Calculated properties

| crystal | symmetry | system | theory | result | measured |
|---|---|---|---|---|---|
| Ru5Ta2As | #55 | - | LDA | density of states within about 0.4 eV of the Fermi level 0.510 states/eV per atom | - |
| Ba2SrCaP2O | Immm | - | optB88-vdW | volume 27 Å³/atom | - |
| Ir3Mn | #139 | - | HSE06 | largest spin moment on one atom 4.080 μB | - |
| BiPd9V2 | #123 | neutral Bi on the Pd site (Bi_Pd) (site 4 of 4), 24-atom supercell | r2SCAN | density of states within about 0.4 eV of the Fermi level 0.723 states/eV per atom; spin polarisation near the Fermi level 45.78 %; net spin moment of the cell 7.395 μB; largest spin moment on one atom 1.889 μB | - |
| Sc3Zr2Co2 | - | (001) film, about 15 Å thick (on the ordered crystal's own axes), with Y for the outermost Sc | PBEsol | density of states within about 0.2 eV of the Fermi level 1.284 states/eV per atom | - |
| Au2Pt7 | #162 | - | PET-MAD-S 1.6 (machine-learned potential) | energy of formation 0.0 eV/atom | - |
| AuAg2Na3C6 | #12 | - | HSEsol | calculated band gap 1.8 eV | - |
| PbFCl-type CeOCl | #129 | - | PBEsol+U | volume 19 Å³/atom | volume = 19.08 Å³/atom (diffraction) |